{"compound": "HfV₃O₈", "space_group": "C2/m", "method": "PBEsol", "volume [Å³ per atom]": 10.3}
{"compound": "ZnGeAs₂", "space_group": "P-4m2", "method": "PBEsol", "volume [Å³ per atom]": 22.4, "expt.": "ZnGeAs2 (I-42d): volume 22.40 Å³/atom (diffraction)"}
{"compound": "Zn2Mn2SeTe3", "space_group": "P3m1", "method": "WC", "volume [Å³ per atom]": 22.2}
{"compound": "MoAs", "space_group": "P6₃/mmc", "method": "PET-OMat-S (machine-learned potential)", "volume [Å³ per atom]": 16.3}
{"compound": "orthorhombic CaCl₂", "space_group": "Pnnm", "method": "LDA", "volume [Å³ per atom]": 25.4, "expt.": "volume 28.09 Å³/atom (diffraction)"}
{"compound": "Ga₂Al₅P₂As₅", "space_group": "R3m", "method": "PBE", "volume [Å³ per atom]": 22.8}
{"compound": "hexagonal GeO₂", "method": "PBE", "volume [Å³ per atom]": 14.3, "expt.": "volume 13.53 Å³/atom (diffraction)"}
{"compound": "ordered Ge₀.₃Si₀.₇", "space_group": "R3m", "system": "at 6 gigapascals", "method": "PBE", "volume [Å³ per atom]": 20.1}